DFT results

At the DFT (PBEsol) level, F6 Mo1 Na1 Rb2 [Fm3̄m] shows a volume of 15.9 Å³/atom. Measurements on it find a volume of 16.08 Å³/atom (diffraction).
At the r2SCAN meta-GGA level, Al1 Mn1 O5 P1 [C2/m] shows a volume of 12.0 Å³/atom.
According to r2SCAN+U+rVV10, MoI3Cl6 [R-3] has a volume of 30.9 Å³/atom.
According to DFT (PBE), Sr2SiS4 [I-42d] has a volume of 29.8 Å³/atom.
At the r2SCAN meta-GGA level, CrO₂ (chromium dioxide) [Pnma] shows a volume of 10.3 Å³/atom. Measurements on CrO2 (P42/mnm) find a volume of 9.50 Å³/atom (diffraction).
At the r2SCAN meta-GGA level, B1 Pa2 Rh6 [P3̄m1] shows a volume of 15.4 Å³/atom.
At the r2SCAN+U level, K2CrHCl4 [P4/mmm] shows a volume of 24.6 Å³/atom.
At the rev-vdW-DF2 level, K₂O (potassium oxide) [R3̄m] shows a volume of 24.5 Å³/atom. In experiments on K2O (Fm-3m), the volume is 22.22 Å³/atom (diffraction).
At the r2SCAN meta-GGA level, NaSbF₆ (sodium hexafluoroantimonate) [R3̄] shows a volume of 15.2 Å³/atom. In experiments on NaSbF6 (Fm-3m), the volume is 17.13 Å³/atom (diffraction).
According to r2SCAN+rVV10, Cr1 Cu1 F6 K2 [Fm3̄m] has a volume of 13.3 Å³/atom.
According to r2SCAN meta-GGA, In8 Rh1 Y2 [P4/mmm] has a volume of 23.4 Å³/atom.
At the r2SCAN+U level, KFeO₂ (potassium ferrite) [P3₂21] shows a volume of 15.9 Å³/atom. In the lab, KFeO2 (Pbca) shows a volume of 15.55 Å³/atom (diffraction).